At the r2SCAN level, IrO6Sc3 (R-3) (remark: doubtful) shows a hole mass (harmonic mean over directions) of 2.348 m_e.
At the MACE-MPA-0 (machine-learned potential) level, ScCu2O4 (I41/a) shows an elastic constant C44 of 52.71 GPa, a Poisson's ratio (Hill average) of 0.336, a longitudinal speed of sound in a polycrystal of 6.758 km/s, a transverse speed of sound in a polycrystal of 3.361 km/s and an elastic Debye temperature of 518.1 K.
According to r2SCAN, Ag2Ir5 (I4/mmm) (on the lattice of Ag2Cu5) has a mean distance to the nearest neighbour of 2.571 Å and a mean distance from the Ir site to its first shell of neighbours of 2.693 Å.
According to HSE06, rhombohedral CaO4U has a computed band gap of 3.82 eV.
At the BLYP level, Al4Pt3Ru (P4/mmm) (remark: doubtful: it includes the strain energy of another functional's geometry) shows a formation energy of -0.88 eV per atom.
At the r²SCAN+D3(BJ) level, HfSn3S8 (P3m1) shows a mean electron effective mass of 0.50 electron masses.
When VAu2 (Cmcm) is measured, the volume is 15.93 Å³/atom (diffraction). At the PET-OMat-S (machine-learned potential) level, VAu2 (C2/m) shows a volume of 16.3 Å³ per atom.
At the PBEsol level, D019 WCo3 (P63/mmc) (-2.4% biaxial strain in the (0001) plane) (remark: doubtful) shows an energy relative to the unstrained cell of 28.23 meV/atom.
According to PBEsol, O4SnV (I4_1md) (spins 90° spiral) has a mean distance to the nearest neighbour of 1.939 Å.
At the GAM level, InNi2 (Pnma) (+1% uniaxial strain along [001]) shows a density of states within about 0.4 eV of the Fermi level of 0.786 states/eV per atom.
At the PBEsol level, LaO6Pb2Ta (I4/m) shows a hole mass (harmonic mean over directions) of 0.638 m_e.
At the SevenNet-l3i5 (machine-learned potential) level, Cu2MgSnTe4 (Amm2) shows a shear modulus (Hill average) of 12.43 GPa, a Young's modulus (Hill average) of 33.79 GPa, a Poisson's ratio (Hill average) of 0.359, a longitudinal speed of sound in a polycrystal of 3.299 km/s, a transverse speed of sound in a polycrystal of 1.545 km/s and an elastic Debye temperature of 164.6 K.
At the SCAN+rVV10 level, Pt3S4 (C2/m) shows a formation energy of -0.30 eV per atom.
At the MACE-MPA-0 (machine-learned potential) level, HfMo2N2Ti (Pm) shows a volume of 12.7 Å³ per atom.
According to MS-B86bl, W17O47 (P2/m) has a density of states within about 0.4 eV of the Fermi level of 0.214 states/eV per atom.
At the TM level, Cu2GeSe4Zn (Aem2) (remark: doubtful: it includes the strain energy of another functional's geometry) shows a formation energy of -0.26 eV per atom.
According to HISS, Ag4SnSiS6 (Cm) has a volume of 22.8 Å³ per atom.
At the PBEsol level, MgPZr3 (Pm-3m) (remark: without LO-TO splitting) shows a highest zone-center phonon frequency of 510 cm⁻¹.
According to PBEsol, CdPbSe2 (P3m1) (at 2 GPa) has a mean electron effective mass of 0.21 electron masses.
According to MS-B86bl, CuMg3RhY3Zn (P-62c) has a computed band gap of 0.00 eV.
At the PET-MAD-S 1.6+D3(BJ) (machine-learned potential) level, In2SeTe (P6_3mc) shows an elastic constant C44 of 8.36 GPa and a Poisson's ratio (Hill average) of 0.276.
According to PBEsol, BiCu2ScSe4 (I-42m) has a formation energy of -0.53 eV per atom.
At the r2SCAN level, NiRu9 (P-6m2) shows a computed band gap of 0.00 eV.
At the r2SCAN level, ReS4Ti (P-3m1) shows a net magnetic moment of 0.00 μB per atom.